Within DFT-PBEsol, tetragonal In2AlP2As (space group No. 119) is found to have an elastic constant C13 of 54.04 GPa, an elastic constant C33 of 95.28 GPa, an elastic constant C44 of 43.43 GPa, a Poisson's ratio (Hill average) of 0.291, a Vickers hardness (empirical estimate) of 5.053 GPa and a longitudinal speed of sound in a polycrystal of 5.049 km/s.

Within DFT-PBE, BeZnS2 (space group P3m1) (remark: doubtful) is found to have a mean electron effective mass of 0.25 m_e.

Within BLYP, zinc blende Si0.5Ge0.5 (+1% biaxial strain parallel to (001), zero out-of-plane strain) is found to have a hole mass (harmonic mean over directions) of 0.069 m_e, an energy relative to the unstrained cell of 1.980 meV/atom and a mean in-plane stress, positive in tension of 1.442 GPa.

antifluorite beryllium carbide (uniaxially strained by -0.8% along [111]) was studied in optB86b-vdW, where its volume equals 6.8 Å³/atom. In experiments on unstrained Be2C (Fm-3m), the volume is 6.77 Å³/atom (diffraction).

Within DFT-PBEsol, hexagonal SnAuLi (space group No. 194) is found to have a calculated band gap of 0.00 eV.

Within PET-OMat-S (machine-learned potential), tetragonal LiBSiO4 (space group No. 82) is found to have a volume of 9.7 Å³/atom. In experiments on it, the volume is 9.29 Å³/atom (diffraction).

zinc-blende InP (space group F-43m) (-1.2% uniaxial strain along [111]) was studied in DFT-PBEsol, where its volume equals 25.3 Å³/atom. Experiment gives unstrained InP (F-43m) a volume of 25.03 Å³/atom (diffraction).

trigonal Al2CuAg (space group No. 156) was studied in EAM (force field) (remark: doubtful: it relaxed to a cell whose proportions differ from the given one's by over 8%), where its shear modulus (Hill average) equals 30.83 GPa, its Young's modulus (Hill average) equals 83.95 GPa, its elastic constant C11 equals 163.4 GPa, its elastic constant C12 equals 93.82 GPa, its elastic constant C13 equals 71.33 GPa and its elastic constant C33 equals 125.7 GPa.

Within SevenNet-l3i5+D3(BJ) (machine-learned potential), tetragonal GaSc2N3 (space group No. 139) is found to have a formation energy of -1.46 eV/atom.

cubic NiMoWAl (space group No. 216) was studied in DFT-PBEsol, where its density of states within about 0.2 eV of the Fermi level equals 0.833 states/eV per atom, its mean Fermi velocity equals 3.081 10⁵ m/s, its shear modulus (Hill average) equals 68.04 GPa, its Young's modulus (Hill average) equals 185.5 GPa, its elastic constant C11 equals 277.7 GPa and its elastic constant C12 equals 200.7 GPa.

B3 aluminum arsenide (uniaxially strained by +4.5% along [001]) was studied in DFT-PBEsol, where its density equals 3.636 g/cm³, its mean distance to the nearest neighbour equals 2.474 Å, its shortest distance from As to its first shell of neighbours equals 2.474 Å, its longest distance from As to its first shell of neighbours equals 2.474 Å and its mean transverse strain equals -1.399 %. In experiments on unstrained AlAs (zincblende, F-43m), the density is 3.76 g/cm³ (calculated from lattice parameter).

Within DFT-PBE, tetragonal ordered Ge0.5Si0.5C (space group No. 115) (ε_biax = +2% in the (100) plane) is found to have a volume of 11.8 Å³/atom.

Within DFT-PBE, tetragonal Ga3Ta (space group No. 139) (ε_biax = +2.4% in the (001) plane) is found to have a density of states within about 0.2 eV of the Fermi level of 0.231 states/eV per atom, a mean Fermi velocity of 3.643 10⁵ m/s, an energy relative to the unstrained cell of 16.11 meV/atom and a mean in-plane stress, positive in tension of 5.911 GPa.

Within DFT-PBE, tetragonal ZnBa2N2 (space group No. 139) is found to have a hole mass (harmonic mean over directions) of 0.715 m_e.

Within DFT-PBEsol, ferroelectric LiNbO3 (space group R3c) (at 8 GPa) is found to have a volume of 9.9 Å³/atom. In experiments on LiNbO3 (R3c) at ambient pressure, the volume is 10.62 Å³/atom (293 K, diffraction).

Within DFT-HSE06, rutile germania (ε_biax = -1.2% in the (001) plane) is found to have a calculated smallest direct gap of 3.697 eV. In experiments on unstrained GeO2 (rutile, P42/mnm), the band gap is 4.68 eV (10 K, optical absorption).

Within SevenNet-l3i5 (machine-learned potential), face-centered cubic technetium is found to have a shear modulus (Hill average) of 53.77 GPa, a Young's modulus (Hill average) of 152.1 GPa, an elastic constant C11 of 350.9 GPa, an elastic constant C12 of 266.1 GPa, an elastic constant C44 of 63.02 GPa and a Poisson's ratio (Hill average) of 0.414. Measurements on Tc (hcp, P63/mmc) find a shear modulus of 122 GPa (polycrystal, 298 K), a Young's modulus of 322 GPa and a Poisson's ratio of 0.309 (polycrystal, 298 K).

Within DFT-PBE, rock salt lead selenide (space group No. 225) is found to have a Poisson's ratio (Hill average) of 0.262, a longitudinal speed of sound in a polycrystal of 3.259 km/s, a transverse speed of sound in a polycrystal of 1.851 km/s and an elastic Debye temperature of 197.4 K. In experiments on it, the Poisson's ratio is 0.29 (rock salt, ultrasonic sound velocity), the longitudinal speed of sound is 3200 m/s (300 K, ultrasonic pulse-echo), the transverse speed of sound is 1760 m/s (NaCl type) and the Debye temperature is 138 K (200 K, calorimetric).

Within DFT-PBEsol, trigonal NbTaC (space group No. 156) ((1,1) superlattice) is found to have a bulk modulus of 254 GPa.

Within PET-OMAD-S (machine-learned potential), MoP (space group P-6m2) (at 8 GPa) is found to have a volume of 13.6 Å³/atom. As measured, MoP (P-6m2) at ambient pressure has a volume of 14.35 Å³/atom (diffraction).

trigonal InAg (space group No. 164) was studied in DFT-r2SCAN, where its volume equals 21.2 Å³/atom.

Within PET-OMat-S (machine-learned potential), trigonal InY2N3 (space group No. 164) is found to have a lowest optical phonon at the zone centre (negative if imaginary) of 93.79 cm⁻¹.

Within DFT-PBEsol, rock salt lanthanum monotelluride (under an applied pressure of 4.5 GPa) is found to have a lattice constant a of 6.258 Å, a density of 7.224 g/cm³, a mean distance to the nearest neighbour of 3.129 Å, a shortest distance from Te to its first shell of neighbours of 3.129 Å, a longest distance from Te to its first shell of neighbours of 3.129 Å and a change in volume of -6.125 %. As measured, LaTe (cubic, Fm-3m) at ambient pressure has a density of 6.68 g/cm³ (theoretical density). As measured, LaTe (rock-salt, Fm-3m) at ambient pressure has a = 6.41 Å.

gallium antimonide-I (+2% biaxial strain parallel to (110), zero out-of-plane strain) was studied in mBJ, where its calculated smallest direct gap equals 0.494 eV. In the lab, unstrained GaSb (sphalerite, F-43m) shows a band gap of 0.68 eV (298 K).